First-principles data

compound & symmetry & case & theory & result & observed \\
\hline
Rb23Pb8Sc15O30 & P-1 & - & r2SCAN+rVV10 & density 4.52 g/cm³; energy above competing phases 68 meV/atom; cohesive energy 4.92 eV/atom; states at Fermi level 0.05 per eV per atom & - \\
ErTa2B6 & P6/mmm & - & DFT-PBE & bulk modulus 252 GPa & - \\
RbMn$_2$AsS & I4mm & - & r2SCAN+rVV10 & volume 23 Å³/atom & - \\
Be2TcN3 & P63/mmc & - & DFT (r2SCAN) & density 5.36 g/cm³; energy above competing phases -99 meV/atom; cohesive energy 5.54 eV/atom & - \\
Na$_5$InO$_4$ & Fmmm & spin polarisation off & DFT (r2SCAN) & energy of formation -1.4 eV/atom & - \\
TlYP$_2$Se$_6$ & P2$_1$ & - & HSEsol & volume 26 Å³/atom & - \\
CsTaWO$_6$ & Imma & - & DFT-PBE & energy of formation -2.5 eV/atom & - \\
TiFe$_2$Si$_2$ & Pbcm & - & DFT (r2SCAN) & density 5.80 g/cm³; energy above competing phases -9 meV/atom; cohesive energy 5.18 eV/atom; states at Fermi level 0.53 per eV per atom & - \\
NiCoFe$_2$Se$_8$ & P2$_1$/c & - & r2SCAN+rVV10 & lowest plasma frequency of any direction 0.36 eV; highest plasma frequency of any direction 1.09 eV; root-mean-square Fermi velocity 1.63 10⁵ m/s; resistivity times mean free path 146.4 10⁻¹⁶ Ω m²; resistivity times mean free path, along the best axis 80.3 10⁻¹⁶ Ω m²; resistivity times mean free path, along the worst axis 963.3 10⁻¹⁶ Ω m² & - \\
AgAsO3 & C2/m & - & DFT (r2SCAN) & net moment 0.0 μB/atom & - \\
aluminium arsenate & I$\bar{4}$ & - & hybrid DFT (HSE06) & calculated least direct gap 6.61 eV & - \\
Li$_2$HfI$_6$ & P312 & - & hybrid DFT (HSE06) & calculated least direct gap 2.91 eV & - \\
iron(III) hydroxide & R$\bar{3}$ & - & r2SCAN+rVV10 & density 3.33 g/cm³; energy above competing phases 8 meV/atom; cohesive energy 4.22 eV/atom & Fe(OH)3 (monoclinic): density = 3.12 g/cm³ (298 K); Fe(OH)3 (phase not stated): cohesive energy = 2639.8 kJ/mol, or 3.9085 eV per atom (298.15 K, atomisation enthalpy at 298 K) \\
ThBi$_2$ & P4/nmm & - & DFT (r2SCAN) & density 11.16 g/cm³; energy above competing phases -49 meV/atom; cohesive energy 4.18 eV/atom; states at Fermi level 0.37 per eV per atom & - \\
Rb$_3$Lu$_3$Te$_2$S$_4$ & P$\bar{3}$m1 & - & r2SCAN+rVV10 & energy of formation -1.9 eV/atom & - \\
EuSnBi & I4$_1$/amd & - & r2SCAN+rVV10 & bulk modulus 47 GPa & - \\
Rh$_5$B & Cmcm & - & DFT (r2SCAN) & volume 13 Å³/atom & - \\
K$_2$Ga$_3$Te$_4$ & C2/m & - & DFT (r2SCAN) & energy of formation -0.7 eV/atom & - \\
AgScTe$_2$ & P3m1 & - & hybrid DFT (HSE06) & energy of formation -1.0 eV/atom & - \\
CsBaTa$_2$S$_6$ & C2 & - & DFT (r2SCAN) & volume 26 Å³/atom & - \\
SbBr3 & R3c & - & DFT (r2SCAN) & density 3.85 g/cm³; cohesive energy 2.30 eV/atom & SbBr3 (phase not stated): density = 4.35 g/cm³ (298 K), cohesive energy = 2.25 eV per atom (heats of formation) \\
Li$_2$TeF$_6$ & P31m & - & hybrid DFT (HSE06) & calculated band gap 5.9 eV & - \\
LiVTe$_2$ & C2/m & - & hybrid DFT (HSE06) & calculated band gap 0.0 eV & - \\
Ba$_9$Sr$_{40}$Zn$_{26}$ & P2/m & - & DFT (r2SCAN) & volume 42 Å³/atom & - \\
NaCl-type rubidium iodide & - & - & hybrid DFT (HSE06) & calculated least direct gap 4.79 eV; density 3.41 g/cm³; energy above competing phases -1079 meV/atom & band gap = 5.8 eV, density = 3.55 g/cm³ (NaCl type) \\
Sr2MnReO6 & I4/mmm & transition: Curie & PBE linear response, Monte Carlo & Curie temperature by linear response 677 K & Sr2MnReO6 (perovskite, P21/c): Curie temperature = 115 K (ferrimagnetic) \\
LiMn$_2$AsO$_6$ & R3 & element: Li & r2SCAN+U & mean binding energy of the Li 4.08 eV per atom; mean voltage for removing all the Li 4.08 V; swelling with the Li, against the emptied crystal 5.7 %; energy above rivals with all the Li removed 74 meV per atom; mean voltage of taking out all its Li 4.08 V & - \\
NiPdP & P-62m & - & DFT (r2SCAN) & volume 12 Å³/atom & - \\
Lu$_2$CrFeSi$_4$ & Amm2 & spin polarisation off & DFT (r2SCAN) & shear modulus 51 GPa; Young's modulus 134 GPa & - \\
EuNbO4 & I41/a & - & hybrid DFT (HSE06) & largest atomic moment 5.92 μB; magnetisation 0.91 T; lead of parallel spins over the best other order -1 meV per magnetic atom & - \\
BaZn$_2$As$_2$ & P$\bar{3}$m1 & - & DFT-PBE & density 5.64 g/cm³; energy above competing phases 31 meV/atom; cohesive energy 2.67 eV/atom & - \\
CaBeSiO$_4$ & I$\bar{4}$ & - & DFT (r2SCAN) & volume 12 Å³/atom & - \\